DFT-PBE predicts that Cr3C2N (R-3m) has a largest site-resolved magnetic moment of 0.48 Bohr magnetons, a saturation magnetic polarisation Js of 0.00 T, a magnitude of the spin polarisation of the Fermi-level density of states of 0.0 % and a min(E_non-FM) − EFM of -6 meV per magnetic atom. DFT-PBE gives Mn5B2P (I4/mcm) a largest site-resolved magnetic moment of 1.62 Bohr magnetons, a saturation magnetic polarisation Js of 1.21 T, a magnitude of the spin polarisation of the Fermi-level density of states of 26 % and a min(E_non-FM) − EFM of 30 meV per magnetic atom. In experiments on it, the saturation moment per atom is 0.6675 μB (polycrystal, 5 K, SQUID magnetometry). DFT (r2SCAN) gives manganese ruthenium germanide (Mn2RuGe) (P4/mmm) a largest site-resolved magnetic moment of 3.59 Bohr magnetons, a saturation magnetic polarisation Js of 0.00 T, a magnitude of the spin polarisation of the Fermi-level density of states of 0.0 % and a min(E_non-FM) − EFM of -92.9 meV per magnetic atom. r2SCAN+U gives cobalt iron chromium oxide (CoFe2CrO6) (R3) a largest site-resolved magnetic moment of 3.91 Bohr magnetons, a saturation magnetic polarisation Js of 0.84 T and a min(E_non-FM) − EFM of -96.4 meV per magnetic atom.